compound  symmetry  case  functional  remark  result  lab value
ordered Hf0.5Zr0.5C  No. 123  under uniaxial strain of -1.5% in the [100] direction  PET-OMAD-S (machine-learned potential)  -  min. optical phonon freq. at Γ (imag. as negative) 164.7 cm⁻¹  -
WHfO4  No. 65  +1.2% (001) biaxial strain  PBE  -  atomic volume 12.3 Å³/atom  -
MgCd2O3  P-3m1  -1% biaxial strain in the (0001) plane  PBE  -  min. optical phonon freq. at Γ (imag. as negative) 88.51 cm⁻¹  -
LuSc2N3  No. 71  +2.4% axial strain along [001] at fixed cross-section  MACE-MPA-0 (machine-learned potential)  -  min. optical phonon freq. at Γ (imag. as negative) 160.6 cm⁻¹  -
In2Sb2S3Te3  Cm  -  PBEsol  -  conduction-band effective mass 0.27 m_0  -
pyrochlore-type lanthanum zirconium oxide  -  under uniaxial strain of +4.5% in the [001] direction  PBE  -  theoretical VBM–CBM gap 3.85 eV  -
Ca2CuNiO6  No. 123  -  PBEsol  -  theoretical VBM–CBM gap 0.00 eV  -
Ga4Al2P3Sb3  No. 115  under uniaxial strain of -1.2% in the [110] direction  PBE  -  average Poisson strain 0.373 %  -
SnReS4  No. 74  -  PBE  -  electronic density of states near the Fermi level (within about 0.4 eV) 0.577 states/eV per atom; DOS spin polarization near EF 1.90 %; maximum local spin moment 0.189 μ_B  -
ordered Hf0.25Ti0.75O2  No. 3  +2.25% (001) biaxial strain  GFN1-xTB (tight binding)  -  E_strain 5.644 meV atom⁻¹; direction-averaged in-plane stress σip (positive for tension) 3.962 GPa  -
ordered Ca0.5Sr0.5O2  No. 97  under uniaxial strain of -1.5% in the [001] direction  CHGNet 0.3.0 (machine-learned potential)  -  E_strain 1.410 meV atom⁻¹; uniaxial stress (+ tensile, − compressive) -2.445 GPa  -
Sc5BN6  No. 156  -  PBEsol  -  conduction-band effective mass 0.41 m_0  -
Hf2TiVO8  No. 12  -0.8% (001) biaxial strain  PBEsol  doubtful  electronic density of states near the Fermi level (within about 0.4 eV) 0.269 states/eV per atom; DOS spin polarization near EF 96.69 %  -
GaAlPSb  P3m1  -  r2SCAN  -  atomic volume 24.5 Å³/atom  -
Pd3Cu  I4/mmm  -  EAM (force field)  without LO-TO splitting  maximum zone-center phonon frequency (no LO-TO splitting) 224 cm⁻¹  -
ordered InP0.4As0.2Sb0.4  No. 8  -  PET-OMAD-S (machine-learned potential)  -  atomic volume 29.3 Å³/atom  -
ordered Sn0.4Si0.6  No. 8  -1% (001) biaxial strain  PBE  -  theoretical VBM–CBM gap 0.00 eV  -
Fe7Co  P2/m  -  MACE-MPA-0 (machine-learned potential)  -  ΔEf -0.01 eV/atom  -
ordered Si0.5Ge0.5  No. 187  under uniaxial strain of -1% in the [11-20] direction  GFN1-xTB (tight binding)  -  E_strain 0.797 meV atom⁻¹; uniaxial stress (+ tensile, − compressive) -1.123 GPa  -
AgCd  Pm-3m  -  PBEsol  without LO-TO splitting  maximum zone-center phonon frequency (no LO-TO splitting) 138 cm⁻¹  -
Mg2NiH4  Cmmm  -  PET-OMat-S (machine-learned potential)  -  ΔEf -0.17 eV/atom  -
ordered In0.5Ga0.5S  -  2D form  r2SCAN+rVV10  -  conduction-band effective mass 0.24 m_0  -
VMoN2  No. 164  -  PBE  -  electronic density of states near the Fermi level (within about 0.2 eV) 0.470 states/eV per atom; Fermi-surface average of vF 4.893 10⁵ m/s  -
ordered BaS0.5Te0.5  No. 166  -1.5% (0001) biaxial strain  PBEsol+D3  -  E_strain 3.060 meV atom⁻¹; direction-averaged in-plane stress σip (positive for tension) -0.879 GPa  -
B2 CoFe  No. 221  -  EAM (force field)  -  atomic volume 11.4 Å³/atom  volume 11.66 Å³/atom (diffraction)
ordered InP0.5As0.5  No. 115  +1.2% (001) biaxial strain  GFN1-xTB (tight binding)  -  min. optical phonon freq. at Γ (imag. as negative) 36.16 cm⁻¹  -
CuCdSn2O6  No. 146  -  AM05  -  electronic density of states near the Fermi level (within about 0.2 eV) 0.363 states/eV per atom; DOS spin polarization near EF -97.19 %; maximum local spin moment 0.576 μ_B  -
ordered Mg0.5Zn0.5S0.75Se0.25  No. 156  -  HSE06@PBE  -  theoretical VBM–CBM gap 3.04 eV  -
olivine lithium manganese(II) phosphate  -  -  PET-OMat-S (machine-learned potential)  -  atomic volume 11.2 Å³/atom  volume 10.81 Å³/atom (diffraction)
wurtzite ZnS  P63mc  -  PBEsol  -  atomic volume 19.3 Å³/atom  volume 19.81 Å³/atom (diffraction)
AlCl3  -  sheet  PET-MAD-S 1.6+D3(BJ) (machine-learned potential)  without LO-TO splitting  maximum zone-center phonon frequency (no LO-TO splitting) 490 cm⁻¹  -
tetragonal BaTiO3  P4mm  -1.5% biaxial strain in the (001) plane  PBEsol  -  a 3.900 Å; crystallographic density Dx 6.174 g/cm³; mean nearest-neighbour (NN) spacing 2.070 Å; smallest first-neighbour distance of oxygen 1.835 Å; maximum first-shell O–neighbour separation r_max 1.958 Å  unstrained BaTiO3 (P4mm): density 6.017 g/cm³; unstrained BaTiO3 (tetragonal, P4mm): a = 3.994, c = 4.038 Å (phase stable 263-397 K)